Computed values

| Compound | Symmetry | Theory | Bulk elastic modulus [GPa] | experiment |
|---|---|---|---|---|
| Ba2GeS4 | Pnma, orthorhombic | r2SCAN | 35 | - |
| fluorite-type CuAl2 | - | r2SCAN | 108 | CuAl2 (I4/mcm): bulk modulus = 117 GPa (powder, equation of state fit) |
| Nb4In2SnB2 | P-6m2 | r2SCAN+rVV10 | 138 | - |
| Na3LaO3 | R-3, rhombohedral | r2SCAN+rVV10 | 68 | - |
| TiTa3Si2 | Cmmm, orthorhombic | PBEsol | 207 | - |
| CsSc6Te8 | Pmma, orthorhombic | r2SCAN | 31 | - |
| ScSnF5·H2O | Cm, monoclinic | r2SCAN+rVV10 | 30 | - |
| Y2AgGaO5 | P31m, trigonal | r2SCAN | 134 | - |
| Ge(SO3)(SeO3) | P213, cubic | r2SCAN+rVV10 | 73 | - |
| CO2 | R-3c, rhombohedral | r2SCAN+rVV10 | 11 | CO2 (Pa-3): bulk modulus = 8 GPa (from measured speeds of sound) |
| Hg3Bi | P4/mmm, tetragonal | r2SCAN | 29 | - |
| NaMgSb | P4/nmm | r2SCAN+rVV10 | 30 | - |